Calculated properties

| Formula | Space group | Method | Result | experiment |
|---|---|---|---|---|
| CsWTc2As3 | P2_1/m | HSE06 | theoretical least direct gap 0.58 eV | - |
| RbFeF3 | I4/mcm | HSE06 | theoretical least direct gap 4.21 eV | - |
| Cs2NbVBr6 | P-3m1 | r2SCAN+U | theoretical least direct gap 1.80 eV | - |
| Bi2GeTe4 | R-3m | HSE06 | theoretical least direct gap 1.03 eV | band gap = 0.2 eV |
| SbCl5 | P6_3/mmc | HSE06 | theoretical least direct gap 2.66 eV | - |
| NaMn2AlO6 | C2/m | HSE06 | theoretical least direct gap 3.65 eV | - |
| BiBrF8 | P2/c | r2SCAN+D4 | theoretical least direct gap 2.54 eV | - |
| ScNbO4 | P-42_1m | r²SCAN | theoretical least direct gap 3.26 eV | ScNbO4 (monoclinic wolframite-type, P2/c): band gap = 4.8 eV (powder, UV-vis diffuse reflectance) |
| KCoO2 | P-3m1 | r2SCAN+U | theoretical least direct gap 2.96 eV | - |
| GeTe | Pnma | HSE06 | theoretical least direct gap 0.84 eV | - |
| Ag3F2 | R-3 | HSE06 | theoretical least direct gap 2.66 eV; density 6.93 g/cm³; energy above competing phases 23 meV/atom | - |
| KInSn2 | I-42d | HSE06 | theoretical least direct gap 0.80 eV | - |
| Ra2TiPoO6 | Fm-3m | r2SCANh | theoretical least direct gap 3.23 eV; density 8.85 g/cm³; energy above competing phases 8 meV/atom | - |
| TlBa2NbO6 | Fm-3m | HSE06 | theoretical least direct gap 4.09 eV; theoretical band gap with spin-orbit coupling 3.78 eV; density 7.49 g/cm³; energy above competing phases -23 meV/atom | - |
| Ag2SrZrO4 | C2/m | GGA-PBE | theoretical least direct gap 2.35 eV | - |
| LiScTiO4 | Cm | HSE06 | theoretical least direct gap 4.75 eV | - |
| LiLu5Ti2O12 | P-1 | r2SCANh | theoretical least direct gap 4.63 eV; density 8.48 g/cm³ | - |
| CsH | P6_3/mmc | HSE06 | theoretical least direct gap 3.98 eV | CsH (Fm-3m): band gap = 4.4 eV (at zero pressure) |
| SrLa2O4 | Pm | r²SCAN | theoretical least direct gap 4.09 eV | - |
| La2ThSnS6 | P2_1/m | HSE06 | theoretical least direct gap 0.88 eV | - |
| TiSiO4 | I4_1md | HSE06 | theoretical least direct gap 3.43 eV; density 4.30 g/cm³; energy above competing phases 189 meV/atom | - |
| Na2CuP | Cmcm | HSE06 | theoretical least direct gap 1.47 eV; density 2.95 g/cm³; energy above competing phases -40 meV/atom | - |
| Ra2SbSe | I4_1/amd | r²SCAN | theoretical least direct gap 0.37 eV | - |
| Sr2Pb | Fm-3m | HSE06 | theoretical least direct gap 0.86 eV | - |